Mn7TeO12 (space group R-3) / DFT (r2SCAN) / crystal density: 5.25 g/cm^3 / E_hull (compound itself excluded from the hull): 90 meV atom⁻¹ / cohesive energy of the solid: 4.80 eV atom⁻¹ / electronic density of states at the Fermi level N(E_F): 0.20 per eV per atom
CaRuO3 (space group Pnma) / DFT (PBE) / enthalpy of formation: -1.8 eV atom⁻¹
PdIn2Se4 (space group C2/m) / r2SCAN+rVV10 / volume: 26 Å³/atom
CrMgRb2Cl6 (space group Cmmm) / r2SCAN+rVV10 / crystal density: 3.10 g/cm^3 / cohesive energy of the solid: 3.57 eV atom⁻¹ / electronic density of states at the Fermi level N(E_F): 0.089 per eV per atom
Gd2LuAu2 (space group P4/mbm) / DFT (r2SCAN) / crystal density: 11.58 g/cm^3 / E_hull (compound itself excluded from the hull): 35 meV atom⁻¹ / cohesive energy of the solid: 4.56 eV atom⁻¹ / electronic density of states at the Fermi level N(E_F): 0.79 per eV per atom
Tm2Ba3S6 (space group Cmcm) / hybrid DFT (HSE06) (remark: 4f levels left out) / computed bandgap: 2.5 eV
FeZnOCl3 (space group P21) / r2SCAN+U+rVV10 / net magnetic moment μ: 0.0 μB/atom
MgNiSi2 (space group C2221) / DFT (r2SCAN) / net magnetic moment μ: 0.0 μB/atom
Ta3C2N (space group R3m) / DFT (r2SCAN) / enthalpy of formation: -0.8 eV atom⁻¹
Co2BaKO4 (space group I-4) / hybrid DFT (HSE06) / volume: 15 Å³/atom
Lu2Ge2As2Se3 (space group P-3m1) / r2SCAN+D4 / computed bandgap: 0.3 eV
KKrTeF7 (space group Cmcm) / DFT (r2SCAN) / net magnetic moment μ: 0.0 μB/atom
chalcopyrite MgSiP2 / an optimally tuned hybrid (PBE-based) / computed optimally tuned hybrid-functional separation between the lowest direct gap and the fundamental gap: 0.00 eV / SR exact-exchange weight from optimal tuning: 25.3 % / Wannier function spread (tuning orbital): 2.87 Å²
Ba2CaTeO6 (space group Fm-3m), start: r²SCAN / G0W0 from r2SCAN / minimum direct G0W0 band gap (r2SCAN starting point): 5.96 eV / G₀W₀/r²SCAN gap difference E_g(direct) − E_g(fundamental): 0.00 eV
marcasite-type RuAs2 (space group Pnnm) / DFT (PBE) / volume: 17 Å³/atom [measured: volume = 16.61 Å³/atom (diffraction)]
ordered ZnSiAs1.5P0.5 (space group C2) / DFT (r2SCAN) / enthalpy of formation: -0.3 eV atom⁻¹
TiMnSb2 (space group P-3m1) / r2SCAN+rVV10 / volume: 22 Å³/atom
In2PtLi2 (space group Pn-3m) / DFT (PBE) / enthalpy of formation: -0.4 eV atom⁻¹
Pt2WTa4Ge (space group I4/mcm) / DFT (r2SCAN) / bulk elastic modulus: 249 GPa
half-Heusler NiMnSb (space group F-43m), transition: Curie / PBE linear response, mean field / linear-response mean-field estimate of the Curie point: 1222 K
CaMg2FeH8 (space group P-3m1) / DFT (r2SCAN) / volume: 9 Å³/atom
TaNi6Al (space group Fm-3m) / DFT (r2SCAN) / volume: 11 Å³/atom
HfNi2Te2 (space group P21/m) / DFT (r2SCAN) / crystal density: 8.29 g/cm^3 / cohesive energy of the solid: 4.63 eV atom⁻¹ / electronic density of states at the Fermi level N(E_F): 0.42 per eV per atom
Ir2MnTc (space group Pmma) / DFT (PBEsol) / crystal density: 16.77 g/cm^3 / electronic density of states at the Fermi level N(E_F): 0.59 per eV per atom